* SnCsH in P2₁/m, monoclinic: PBEsol volume 32.3 Å³ per atom
* SrCu2O3 in Pmmn, +0.8% biaxial strain in the (010) plane: PET-MAD-S 1.6 (machine-learned potential) volume 13.3 Å³ per atom
* Zr2S3 in C2/m, -0.75% uniaxial strain along [100]: GFN1-xTB (tight binding) volume 21.9 Å³ per atom
* Mg₃BeS₂Se₂ in R3m, rhombohedral, -0.75% isotropic strain within the (101̄0) plane: PBEsol volume 21.9 Å³ per atom
* PtCo₈ in I4/mmm, tetragonal, uniaxial strain ε = -0.5% along [110]: MACE-MPA-0 (machine-learned potential) volume 11.5 Å³ per atom
* In₃Ag₁₃ in Amm2, orthorhombic, uniaxial strain ε = -1% along [100]: BEEF-vdW volume 19.5 Å³ per atom
* Ni₄PtFe₃ in Pmmm, orthorhombic, uniaxial strain ε = +1% along [100]: PBEsol volume 11.5 Å³ per atom
* Bi2WO6 in Aea2, -3% biaxial strain in the (001) plane: HSE06 volume 13.4 Å³ per atom [measured: unstrained Bi2WO6 (Pca21): volume 13.53 Å³/atom (296 K, diffraction)]
* CoCu11 in C2/m: r2SCAN volume 11.5 Å³ per atom
* In₂B₂NAs₃ in Amm2, orthorhombic: r2SCAN volume 18.1 Å³ per atom
* Ir₂FeGe in Fm3̄m, cubic: vdW-DF2 volume 15.4 Å³ per atom
* Nb₂La₂BaO₉ in I4/mmm, tetragonal: MACE-MPA-0+D3(BJ) (machine-learned potential) volume 14.4 Å³ per atom